First-principles data

optB88-vdW run on GeSSeSn [R3m, no. 160] finished: ΔH_f = -0.45 eV atom⁻¹
PET-OMAD-S (machine-learned potential) run on barium magnesium phosphide (BaMg2P2) [P-3m1, no. 164] finished: G_H = 37.14 GPa, isotropic Young's modulus in the Voigt–Reuss–Hill (VRH) scheme = 90.49 GPa, elastic stiffness coefficient c11 = 98.70 GPa, elastic stiffness coefficient c12 = 32.05 GPa, elastic stiffness coefficient c13 = 29.88 GPa, elastic stiffness coefficient c33 = 100.8 GPa
r²SCAN+rVV10 run on magnesium germanium nitride [R3m, no. 160], +1.5% biaxial strain parallel to (0001), zero out-of-plane strain finished: calculated minimum direct band gap = 0.412 eV; vs observed: MgGeN2 (Pna21): band gap = 4.28 eV (film, optical transmittance)
PBEsol run on Pt-Cu-Al compound PtCuAl3 [P3m1, no. 156], with the lattice vectors of NiCuAl3 finished: ab-plane electron-phonon resistivity at 300 K = 6.345 μΩ-cm, c-axis ρ_e-ph at 300 K = 8.091 μΩ-cm, λ_ep = 0.185, mean free path of electrons at 300 K = 23.43 nm
GW (G0W0 from PBE) run on zincblende indium phosphide [F-43m, no. 216] finished: calculated minimum direct band gap = 1.305 eV; vs observed: band gap = 1.3 eV (p-type)
PET-OMAD-S (machine-learned potential) run on AlB2-type hafnium diboride [P6/mmm, no. 191], at a pressure of 10 GPa finished: G_H = 229.5 GPa, isotropic Young's modulus in the Voigt–Reuss–Hill (VRH) scheme = 533.6 GPa, elastic stiffness coefficient c11 = 602.4 GPa, elastic stiffness coefficient c12 = 68.29 GPa, elastic stiffness coefficient c13 = 158.7 GPa, elastic stiffness coefficient c33 = 407.8 GPa; vs observed: HfB2 (P6/mmm) at ambient pressure: shear modulus = 223 GPa (ceramic), Young's modulus = 500 GPa (polycrystal)
EAM (force field) run on NiMo [Pm-3m] (remark: doubtful: the cell is unstable against strain in DFT) finished: G_H = 83.98 GPa, isotropic Young's modulus in the Voigt–Reuss–Hill (VRH) scheme = 218.9 GPa, elastic stiffness coefficient c11 = 268.4 GPa, elastic stiffness coefficient c12 = 144.2 GPa, elastic stiffness coefficient c44 = 102.8 GPa, ν_H = 0.303
GW (G0W0 from PBE) run on fluorite cadmium fluoride [Fm-3m, no. 225], with the lattice vectors of HgF2 finished: calculated band gap = 4.99 eV; vs observed: unstrained CdF2 (Fm-3m): band gap = 7.8 eV (an indirect gap, at an unstated temperature)